ZrS2 (space group P6_3mc), (0001) biaxial strain, ε = -1.5% by r²SCAN+D3(BJ) => theoretical band gap 1.2 eV [experiment: unstrained ZrS2 (P-3m1): band gap 1.78 eV (single crystal, optical absorption)]
TiAg2 (space group P6/mmm) by DFT (PBEsol) => bulk modulus 131 GPa
HfMo3S6Te2 (space group P3m1) by rVV10 => lowest optical phonon at the zone centre (negative if imaginary) 13.53 cm⁻¹
InAl4N2Sb3 (space group R3m) by r2SCAN meta-GGA => volume 22 Å³ per atom
GaAlNAs (space group Pmn2_1), in the GaAlNP lattice by DFT (PBEsol) => mean distance to the nearest neighbour 2.012 Å, mean distance from the As site to its 4 nearest neighbours 2.359 Å
cubic AlN (space group F-43m), +3.38% [110]/[001] shear strain by DD-r²SCANH => theoretical smallest direct gap 6.309 eV [experiment: AlN (F-43m): smallest direct gap 5.93 eV (film, spectroscopic ellipsometry)]
ZrNi2Zn3 (space group P6/mmm) by r²SCAN+rVV10 => density of states within about 0.2 eV of the Fermi level 0.648 states/eV per atom
Nd2PSb (space group P4/mmm), in the La2PSb lattice by DFT (PBEsol) => net magnetic moment 1.5 μB per atom
SnHf2SiO8 (space group Cmmm) by r2SCAN meta-GGA (remark: without LO-TO splitting) => highest zone-center phonon frequency 832 cm⁻¹
BaMgAu2Zn2 (space group C2/m) by r²SCAN+D4 => density of states within about 0.4 eV of the Fermi level 0.431 states/eV per atom
In4AsPBi2 (space group I-4), (001) biaxial strain, ε = -0.75% by PET-MAD-S 1.6 (machine-learned potential) (remark: without LO-TO splitting) => highest zone-center phonon frequency 294 cm⁻¹
CdZn3TeS3 (space group Amm2) by PET-MAD-S 1.6 (machine-learned potential) => bulk modulus 59 GPa
SnGe3Si6 (space group I-4m2) by LAK => mean electron effective mass 0.29 electron masses
zircon-type YVO4 by SOGGA (remark: doubtful: it includes the strain energy of another functional's geometry) => formation energy -3.1 eV per atom
AlGeO3 (space group P-31m), at a pressure of 2.5 GPa by DD-r²SCANH => theoretical smallest direct gap 6.681 eV
BaSr5O6 (space group P-62m) by evGW0@PBEsol => theoretical band gap 4.6 eV
Mn3Ge (space group I4/mmm), -1% biaxial strain in the (100) plane by DFT (PBEsol) (remark: not the ground state; without LO-TO splitting) => highest zone-center phonon frequency 325 cm⁻¹
GaAl6As7 (space group R3m) by M06-2X => theoretical smallest direct gap 4.745 eV
KScO2 (space group P4/nmm) by PET-OMAD-S (machine-learned potential) => mean lattice thermal conductivity at 300 K 4.913 W/(m K), lattice thermal conductivity across the c axis at 300 K 6.030 W/(m K), lattice thermal conductivity along the c axis at 300 K 2.678 W/(m K), mean lattice thermal conductivity at 300 K with a single isotope of each element 4.930 W/(m K)
SiC (space group P4_2/mnm), +1.6% biaxial strain parallel to (001), zero out-of-plane strain by WC => energy relative to the unstrained cell 7.417 meV/atom, mean in-plane stress, positive in tension 7.520 GPa
alpha-cristobalite-like CO2 by PET-OMAD-S (machine-learned potential) => shear modulus (Hill average) 140.8 GPa, Young's modulus (Hill average) 312.4 GPa, elastic constant C11 354.5 GPa, elastic constant C12 25.25 GPa, elastic constant C13 61.46 GPa, elastic constant C33 214.2 GPa [experiment: CO2 (solid, Pa-3): Young's modulus 13.12 GPa (80 K)]
Y3Co2Zn (space group P4/mmm) by HISS => lowest optical phonon at the zone centre (negative if imaginary) 83.72 cm⁻¹
TaMo3Se7Te (space group P3m1) by optB88-vdW => formation energy -0.6 eV per atom
TiAuIn (space group F-43m), +3% biaxial strain parallel to (001), zero out-of-plane strain by HSE06 hybrid DFT => theoretical smallest direct gap 0.948 eV